Computed values

hexagonal palladium monotelluride was studied in MACE-MPA-0 (machine-learned potential), where its volume per atom equals 22.4 A^3/atom. As measured, it has a volume of 21.17 Å³/atom (diffraction).

Within PET-OMAD-S (machine-learned potential), BaCaCdSb2 (Cmc21) (remark: without LO-TO splitting) is found to have a highest phonon wavenumber at q = 0 (without LO–TO splitting) of 213 cm-1.

Mg2MoInO6 (R3) (+2% biaxial strain in the (0001) plane, other dimensions held) was studied in PBEsol, where its net magnetic moment μ equals 0.10 Bohr magnetons per atom.

PtMoO4 (Pnc2) was studied in r2SCAN (remark: doubtful: the average over energy may be far from the value at the Fermi level itself, and can even change the other way), where its density of electronic states g(E) within roughly 0.4 eV on either side of the Fermi level equals 0.304 states/eV per atom.

Within MACE-MPA-0 (machine-learned potential), SrPdPt2O6 (Cmmm, No. 65) is found to have a volume per atom of 12.7 A^3/atom.

Within LDA, PbMg2S3 (P3m1, No. 156) (remark: doubtful: it includes the strain energy of another functional's geometry) is found to have an E_form of -1.08 eV atom⁻¹.

Within SCAN, AuSbO2 (R-3m) (-1% biaxial strain in the (0001) plane) is found to have a volume per atom of 17.0 A^3/atom.

Ba2PbS3 (P-3m1, No. 164) (P3m1 order with 33% unlike pairs) was studied in RPA@r2SCAN, where its energy per atom referenced to the P-3m1-ordered phase with 33% unlike pairs equals -0.058 meV/atom.

Within PBEsol, AuInGeSe2S2 (C2) (-0.8% uniaxial strain along [100]) is found to have an average electron effective mass of 0.10 mₑ.

Within r2SCAN, LaPt4AuGa2 (R-3m) is found to have a volume per atom of 18.6 A^3/atom.

Ti3Si2GeN8 (Cm, No. 8) (at 10 GPa) was studied in HSE06, where its volume per atom equals 9.5 A^3/atom.

Within r2SCAN+rVV10, AlB3N4 (Cm, No. 8) is found to have an average electron effective mass of 0.68 mₑ.

Within r2SCAN, Tl2SnSeTe (P21/m, No. 11) (on the lattice of K2SnSeTe) is found to have a median photon energy hν for optical transitions of 3.034 eV.

In7P6Sb (Cm) was studied in r2SCAN, where its average electron effective mass equals 0.06 mₑ.

C2H4N2Se2 (P21/c, No. 14) was studied in HSE06+D3, where its calculated E_gap equals 2.64 eV.

Within HSE06, La2Ag3Al (Fmmm, No. 69) (+2.25% shear strain between [001] and [010]) is found to have a calculated E_gap of 0.00 eV.

Within r2SCAN+D4, C2F3N (Cmc21, No. 36) (at 3 GPa) is found to have an average electron effective mass of 1.98 mₑ.

Within LDA, C7H3F2N (P21/m, No. 11) (at 2 GPa) (remark: doubtful) is found to have a reciprocal of the direction-averaged inverse hole effective mass of 2.521 mₑ.

SrZrWO6 (P312, No. 149) was studied in PBEsol, where its volume per atom equals 14.4 A^3/atom.

Within rVV10, FeNi3 (P4/mmm, No. 123) (remark: not the ground state) is found to have a volume per atom of 11.3 A^3/atom. In the lab, FeNi3 (Pm-3m) shows a volume of 11.14 Å³/atom (diffraction).

cubic perovskite strontium ferrate(IV) was studied in PBEsol, where its density of electronic states g(E) within roughly 0.2 eV on either side of the Fermi level equals 0.226 states/eV per atom, its electron spin polarization in an energy window around EF equals -30.24 % and its maximum local spin moment equals 2.780 μ_B. Experimentally, SrFeO3 (Pm-3m) has an ordered moment of 2.96 μB (cubic perovskite, single crystal, for Fe, 2 K, single-crystal neutron diffraction).

Au2CuIn4 (R-3m, No. 166) was studied in HSE06, where its lowest zone-centre optic mode frequency (negative when imaginary) equals 44.92 cm-1.

Within PET-OMat-S (machine-learned potential), Cr3Co4Sn2 (P-3m1) (remark: not the ground state) is found to have a lowest zone-centre optic mode frequency (negative when imaginary) of 87.48 cm-1.

Within MACE-MPA-0 (machine-learned potential), VCu3 (Pmmn) is found to have a volume per atom of 12.6 A^3/atom.

Hg2Cd3Te5 (R3m, No. 160) was studied in Stillinger-Weber (force field), where its compression modulus equals 42 GPa.

cubic K2SnCl6 (Fm-3m) was studied in SCAN (remark: doubtful), where its reciprocal of the direction-averaged inverse hole effective mass equals 1.439 mₑ.

WCoNi2Ge2 (P4mm, No. 99) was studied in HSE06, where its density of electronic states g(E) within roughly 0.2 eV on either side of the Fermi level equals 0.238 states/eV per atom, its electron spin polarization in an energy window around EF equals -40.49 % and its maximum local spin moment equals 2.237 μ_B.

Within PBEsol, CoCuSn2 (P-3m1, No. 164) is found to have an E_form of -0.08 eV atom⁻¹.

VMnFeGa (F-43m, No. 216) (+3.6% uniaxial strain along [111], other dimensions held) was studied in r2SCAN (remark: doubtful), where its uniaxial normal stress (compression negative) equals 7.911 GPa.

Ca2GeO4 (dicalcium germanate) (I4/mmm, No. 139) (at 16 GPa) was studied in HSE06, where its calculated E_gap equals 6.15 eV.

Within PBEsol, Mg2Ga2O5 (P63/mmc, No. 194) (on the lattice of Mg2In2O5) is found to have a median photon energy hν for optical transitions of 6.509 eV.

IrCo4Ag (P3m1, No. 156) was studied in TPSS (remark: doubtful: it includes the strain energy of another functional's geometry), where its E_form equals 0.20 eV atom⁻¹.